| formula | space group | system | method | remark | result | observed |
|---|---|---|---|---|---|---|
| ordered Mg2HfSi0.5Ge0.5N4 | P1, triclinic | - | SevenNet-l3i5 (machine-learned potential) | without LO-TO splitting | highest phonon wavenumber at q = 0 (without LO–TO splitting) 784 cm⁻¹ | - |
| NbSi4C3Ge2 | P3m1 | - | rVV10 | - | cell volume per atom 15 Å³/atom | - |
| ordered Mg0.4Cd0.6O | R3m, rhombohedral | - | PBE | - | cell volume per atom 15 Å³/atom | - |
| PtCoNi2Si4 | Pm, monoclinic | uniaxial strain ε = -0.8% along [010] | PBEsol | - | average DOS within approximately ±0.2 eV of the Fermi level 0.273 states/eV per atom; E_strain 0.310 meV atom⁻¹; applied uniaxial stress (σ > 0 for tension) -0.711 GPa | - |
| CeYCo4Si4 | C2/m, monoclinic | (001)-plane biaxial strain: +2%, cell clamped out of plane | LDA | doubtful | average DOS within approximately ±0.2 eV of the Fermi level 0.936 states/eV per atom | - |
| HInO2 | Pmn21, orthorhombic | - | PBE | without LO-TO splitting | highest phonon wavenumber at q = 0 (without LO–TO splitting) 2416 cm⁻¹ | - |
| hexagonal InGaO3 | P63/mmc | - | r2SCAN+rVV10 | - | average electron effective mass 0.22 m0 | - |
| ZrBeSi | P63/mmc, hexagonal | under biaxial strain of -2% in the (11-20) plane | LDA | - | lowest optical-branch frequency at the BZ center (negative for an imaginary mode) 194.7 cm⁻¹ | - |
| AlGaMgO4 | R3m, rhombohedral | - | PBEsol | - | average electron effective mass 0.30 m0 | - |
| ordered In0.5Al0.5ScSe3 | R3, rhombohedral | - | LDA | - | calculated E_gap 0.6 eV | - |
| sphalerite (zinc(II) sulfide) | - | - | r2SCAN | - | calculated E_gap 2.7 eV | band gap 3.7 eV (295 K, optical transmission) |
| magnesium tin nitride | I-42d, tetragonal | - | vdW-DF-cx | - | average electron effective mass 0.13 m0 | - |